Tl3TaTe4 in I-43m by SOGGA11 → cell volume per atom 54 Å³/atom
ZrTi4VN6 in P3m1 by HSE12 → cell volume per atom 10 Å³/atom
ordered Mg0.75Cd0.25O in Pmmm by PET-MAD-S 1.6+D3(BJ) (machine-learned potential) → cell volume per atom 10 Å³/atom
SrTiSi2O7 in Cmcm, -0.75% uniaxial strain along [001] by HSE06 → cell volume per atom 12 Å³/atom
MgGeO3 in P21/m, +1.2% biaxial strain in the (001) plane by SevenNet-0+D3(BJ) (machine-learned potential) → cell volume per atom 12 Å³/atom; vs measured: unstrained MgGeO3 (C2/c): volume 10.88 Å³/atom (293 K, diffraction)
RbLi2SbBr6 in R-3 by PET-OMAD-S (machine-learned potential) → cell volume per atom 33 Å³/atom
TiZrSb in I4/mmm by HSE06 → cell volume per atom 21 Å³/atom
beta-MgAgSb in P4/nmm, (100)-plane biaxial strain: +2.25% by SCAN → cell volume per atom 22 Å³/atom; vs measured: unstrained MgAgSb (I-4c2): volume 22.27 Å³/atom (diffraction)